formula & space group & system & theory & remark & result & observed \\
\hline
NiCo2Mo3Si3 & No. 156 & under uniaxial strain of -1% in the [1-100] direction & r2SCAN+rVV10 & - & density of states within about 0.2 eV of the Fermi level 0.527 states/eV per atom; energy relative to the unstrained cell 0.417 meV/atom; uniaxial stress, positive in tension -1.054 GPa & - \\
CuCaO2 & No. 11 & - & HSE06 & - & calculated band gap 0.0 eV & CuCaO2 (P4/mmm): band gap 1.5 eV \\
Ni6LuSe8 & No. 225 & - & PET-OMat-S (machine-learned potential) & without LO-TO splitting & highest zone-center phonon frequency 267 cm⁻¹ & - \\
MoTi2Ge6 & No. 21 & - & r2SCAN & - & formation energy -0.3 eV per atom & - \\
Fe3Ta2Zr & No. 123 & non-spin-polarized & r2SCAN & - & lattice constant a 3.002 Å; lattice constant c 9.767 Å; density 11.71 g/cm³; mean distance to the nearest neighbour 2.599 Å & - \\
Mg4BC & No. 164 & P-3m1 ordered phase, 0% dissimilar pairs & HSE12s & - & density of states within about 0.4 eV of the Fermi level 0.223 states/eV per atom & - \\
Zr2Lu2S7 & No. 227 & - & PBEsol & - & formation energy -1.6 eV per atom & - \\
AgHg2GaSe2S2 & P1 & on the lattice of AgHg2InSe2S2 & B1WC & - & calculated band gap 0.7 eV & - \\
Zr2Cu4Te5S & No. 8 & (001) in-plane biaxial strain of +4.5% & HSE06 & - & lattice constant a 20.96 Å; lattice constant b 4.239 Å; lattice constant c 7.116 Å; density 5.896 g/cm³; mean distance to the nearest neighbour 2.565 Å; shortest distance from S to its first shell of neighbours 2.281 Å & - \\
GaPt2Fe & No. 139 & under uniaxial strain of +2% in the [001] direction & r2SCAN & - & density of states within about 0.2 eV of the Fermi level 0.333 states/eV per atom; mean Fermi velocity 6.588 10⁵ m/s; spin polarisation near the Fermi level -32.01 %; largest spin moment on one atom 3.133 μB & - \\
ZnSrSi & No. 62 & - & PBEsol & - & formation energy -0.4 eV per atom & - \\
Y3Rh2ZnAu2 & Ama2 & +3% shear strain between [100] and [001] & PBEsol & - & calculated band gap 0.0 eV & - \\
C24H20O4 & P21/c & at 4 GPa & rVV10 & - & calculated smallest direct gap 0.221 eV & - \\
ScNi4Zn & F-43m & - & PBEsol & - & density 7.748 g/cm³; mean distance to the nearest neighbour 2.482 Å; lattice constant a 6.663 Å; mean distance from the Zn site to its 16 nearest neighbours 2.792 Å & - \\
AlB2-type manganese diboride & - & - & MS-PBEl & not the ground state & volume 8 Å³ per atom & volume 7.92 Å³/atom (diffraction) \\
ZnHg3Te4 & No. 38 & - & PBEsol & - & volume 33 Å³ per atom & - \\